DFT results

calcite-type MnCO3 / PBEsol+U (remark: not the ground state) / largest spin moment on one atom 4.661 μB; vs experiment: ordered moment 5 μB (calcite, for Mn)
CsK2MnF7 (space group P4/mbm, #127) / PBE+U / largest spin moment on one atom 2.970 μB
Na2NiTiO4 (space group P2/m, #10), (100) plane strained biaxially by +1.5%, remaining dimensions unchanged / HSE06 / largest spin moment on one atom 1.699 μB
BaCr2Al2O7 (space group Cmcm, #63) / r²SCAN / largest spin moment on one atom 2.890 μB
LiGdOS (space group P4/nmm, #129), -1% (001) biaxial strain / PBE / largest spin moment on one atom 6.770 μB / energy relative to the unstrained cell 1.943 meV/atom / mean in-plane stress, positive in tension -1.755 GPa
hexagonal Gd2O2S (space group P-3m1), on the lattice of Nd2O2S / PBEsol / largest spin moment on one atom 6.781 μB; vs experiment: unstrained Gd2O2S (P-3m1): ordered moment 6.78 μB (powder, for Gd, 1.8 K, magnetisation plateau above 12 T)
NiClI, sheet, +1% biaxial strain in its plane / PBEsol / largest spin moment on one atom 1.334 μB / energy relative to the unstrained cell 0.840 meV/atom / mean in-plane stress, positive in tension 0.532 N/m
MnSe (space group P63/mmc, #194), +1.5% (10-10) biaxial strain / HSE06 / largest spin moment on one atom 4.369 μB
Ti3VO8 (space group P-4m2, #115), -1.5% uniaxial deformation along [001] / LDA / largest spin moment on one atom 1.001 μB
Co3O4 (space group Fd-3m, #227), -1.5% (111) biaxial strain / PBEsol (remark: not the ground state) / largest spin moment on one atom 2.262 μB / mean in-plane stress, positive in tension -5.442 GPa; vs experiment: unstrained Co3O4 (normal spinel, Fd-3m): ordered moment 3.02 μB (for Co)
HfTiCr4 (space group P-3m1, #164) / PBE / largest spin moment on one atom 0.000 μB
MnPO3, 2D slab / HSE06 (remark: not the ground state) / largest spin moment on one atom 4.328 μB
Ag2FeCrF7 (space group Imma) / PBE+U / largest spin moment on one atom 3.790 μB
double perovskite La2CrFeO6 (space group P21/c, #14) / r²SCAN / largest spin moment on one atom 4.090 μB
PbFe2O4 (space group Cc, #9), [010], [001] shear strain component = +1.5% / PBE / largest spin moment on one atom 3.526 μB / energy relative to the unstrained cell 0.185 meV/atom / shear stress 0.212 GPa
KCr4Mn3O12 (space group Im-3, #204) / r²SCAN / largest spin moment on one atom 3.820 μB
CdFeC2O6 (space group R-3, #148) / HSE06 / largest spin moment on one atom 3.705 μB
FeSbO4 (space group F222, #22), +0.8% (100) biaxial strain / PBE / largest spin moment on one atom 3.605 μB / energy relative to the unstrained cell 1.480 meV/atom / mean in-plane stress, positive in tension 2.305 GPa
Sr2TiMnO6 (space group P4/mmm, #123) / r²SCAN (remark: not the ground state) / largest spin moment on one atom 2.519 μB
ZrTa2Mn3Si6 (space group Immm) / PBE / largest spin moment on one atom 1.460 μB
SrMnZnSb2 (space group Pnma, #62) / PBE / largest spin moment on one atom 3.690 μB
Mn2AsCl (space group P4mm, #99), -1.2% (001) biaxial strain / PBE / largest spin moment on one atom 3.978 μB
Bi2TiFeO6 (space group Amm2, #38) / PBE / largest spin moment on one atom 3.396 μB
Hf3CrN4 (space group C2/m, #12) / HSE06 / largest spin moment on one atom 2.110 μB
Y10FeAl3 (space group P63/mmc, #194) / PBE / largest spin moment on one atom 0.000 μB
CsK2V2F9 (space group P63/mmc, #194) / PBE+U / largest spin moment on one atom 1.890 μB
HfNbTi2O8 (space group Pmmm, #47), +1% (100) biaxial strain / PBE / largest spin moment on one atom 0.174 μB / energy relative to the unstrained cell 2.190 meV/atom / mean in-plane stress, positive in tension 3.269 GPa
Ba4Ni2Ga2O9 (space group Fmmm, #69) / r²SCAN / largest spin moment on one atom 1.280 μB
Cr2TaNbO8 (space group Imm2, #44) / PBEsol / largest spin moment on one atom 2.718 μB
CdFe2O4 (space group I41/amd, #141), +2% (001) biaxial strain / PBE / largest spin moment on one atom 3.776 μB
VTaO4 (space group Cmc21, #36), at 5 gigapascals / PBEsol / largest spin moment on one atom 1.862 μB
MnZrO3 (space group R-3, #148) / PBE / largest spin moment on one atom 4.017 μB